ferroelectric RbH2PO4: calculated and measured properties

Volume. Measurements give 13.04 Å³/atom (diffraction). Calculations give 13.88 Å³/atom with MACE-MPA-0 (machine-learned potential), 14.08 Å³/atom with DFT (PBE) and 13.3 Å³/atom with r2SCAN meta-GGA.